formula  space group  system  functional  remark  result  expt.
ScTaCo4Ga2  P-6m2  -  MACE-MPA-0 (machine-learned potential)  -  compression modulus 153 GPa  -
YTi3N4  P63/mmc  -  r2SCAN  -  ρ 5.699 g cm⁻³; mean distance to the closest neighbouring atom 2.157 angstrom; a 3.080 angstrom; lattice parameter c 20.47 angstrom; ⟨d⟩ from the Ti site to its 6 NNs 2.137 angstrom  -
CaIn2GeO6  R-3  ordered, space group R-3, 20% unlike pairs  HSE06  doubtful: it includes the strain energy of another functional's geometry  relative energy taking the R-3 atomic ordering with 40% unlike-species pairs as zero 6.146 meV atom⁻¹  -
B2PAs  R3m  -1.2% equibiaxial strain in (10-10)  GW (G0W0@PBEsol)  -  theoretical minimum direct band gap 3.584 eV  -
MgHg4S5  P3m1  -2% uniaxial strain along [1-100]  MACE-MPA-0 (machine-learned potential)  -  strain energy 1.344 meV atom⁻¹; uniaxial stress (tension positive) -0.797 GPa  -
MoPO5  C2/c  at p = 2 GPa  MACE-MPA-0 (machine-learned potential)  -  volume 12.6 A^3/atom  MoPO5 (Cc) at ambient pressure: volume 12.23 Å³/atom (300 K, diffraction)
Ba3In2O6  I4/mmm  -1.5% strain applied along the [100] axis  optB88-vdW  -  theoretical energy band gap 0.98 eV  unstrained Ba3In2O6 (tetragonal, I4/mmm): band gap 2.8 eV (powder)
TiNiCo2  P4/mmm  -  mBEEF  doubtful  volume 11.6 A^3/atom  -
Sr4Ti4O11  Amm2  -  LDA  -  density of states N(E) averaged over approximately EF ± 0.4 eV 0.337 states/eV per atom; highest spin moment of any atom 0.000 Bohr magnetons  -
Co6PtNi  C2/m  -2.4% strain applied along the [100] axis  r2SCAN  -  density of states N(E) averaged over approximately EF ± 0.2 eV 0.788 states/eV per atom; spin polarisation near the Fermi level -68.53 %; highest spin moment of any atom 1.998 Bohr magnetons  -
IrNiCu2  C2/m  +2% biaxial strain parallel to (100), zero out-of-plane strain  PBEsol  -  density of states N(E) averaged over approximately EF ± 0.2 eV 1.095 states/eV per atom; average electron speed at the Fermi level 2.606 10⁵ m/s; strain energy 16.42 meV atom⁻¹; mean in-plane stress σ∥ (positive = tensile) 10.30 GPa  -
Zr2CoNiSb2  P-4m2  on the lattice of Zr2CoNiBi2  PBEsol  -  compression modulus 108 GPa  -
VZnCd2Al3  C2/m  -  HSE12  -  density of states N(E) averaged over approximately EF ± 0.2 eV 0.239 states/eV per atom  -
Co2Ni2Cu3  Imm2  -0.5% strain applied along the [001] axis  PBEsol  -  net magnetization 0.60 μB/atom  -
MoAgCl6  R-3  -1% strain applied along the [1-100] axis  r2SCAN  -  net magnetization 0.12 μB/atom  -
Fr3KBr4  Cmmm  +3% uniaxial strain along [010]  HSE06  -  theoretical minimum direct band gap 4.914 eV; strain energy 2.721 meV atom⁻¹; uniaxial stress (tension positive) 0.580 GPa  -
Ag4Au5Mn  P2/m  -  WC  not the ground state  net magnetization 0.42 μB/atom  -
La2NiTiO6  R-3  -  r2SCAN+rVV10  not the ground state  net magnetization 0.20 μB/atom  -
CuAsTe3  Cmc21  -  optB86b-vdW  doubtful: it includes the strain energy of another functional's geometry  ΔHf 0.05 eV/atom  -
Pb3Ge5Se2Te6  Cm  -  PET-OMat-S (machine-learned potential)  -  volume 30.2 A^3/atom  -
GeH4  I-43m  -  MACE-MPA-0+D3(BJ) (machine-learned potential)  -  volume 15.3 A^3/atom  -
TiSn3Se8  -  two-dimensional (2D) nanosheet, in-plane uniaxial ε = +0.75%, ⊥ shortest lattice translation  PBEsol  -  E_vac − EF 5.72 eV  -
Hg2Zn2S3Te  R3m  -  Stillinger-Weber (force field)  -  G_Hill 23.52 GPa; Young's modulus (Voigt–Reuss–Hill average) 64.72 GPa; elastic stiffness coefficient c11 130.8 GPa; elastic stiffness coefficient c12 72.54 GPa; elastic stiffness coefficient c13 67.83 GPa; elastic stiffness coefficient c33 110.3 GPa  -
Y3CoGaS7  P63  -  PBEsol  -  theoretical energy band gap 0.00 eV  -
Cs2LiCrH6  P-3m1  spins alternating (10-11) planes  SOGGA  -  volume 16.1 A^3/atom  -
Ba2VInAl2S8  P-42m  -  PBEsol  -  volume 25.9 A^3/atom  -
Nb2As2P  Cm  same cell size and shape as Mo2As2P  PBEsol  -  density of states N(E) averaged over approximately EF ± 0.2 eV 0.532 states/eV per atom  -
RbNa2P  R3m  -  PET-MAD-S 1.6 (machine-learned potential)  -  volume 32.8 A^3/atom  -
TiAu3  Pm-3m  -  HSE06  -  net magnetization 0.58 μB/atom  -
BeHg2ZnTe4  R3m  -  HSE06  -  ΔHf -0.35 eV/atom  -
MnP-type IrSi  -  +0.5% equibiaxial strain in (001)  TM  -  density of states N(E) averaged over approximately EF ± 0.2 eV 0.413 states/eV per atom; strain energy 0.696 meV atom⁻¹; mean in-plane stress σ∥ (positive = tensile) 1.758 GPa  -
Li2NbO3  Immm  -  MACE-MPA-0 (machine-learned potential)  -  lowest zone-center optical phonon frequency (negative if imaginary) 145.8 cm-1  -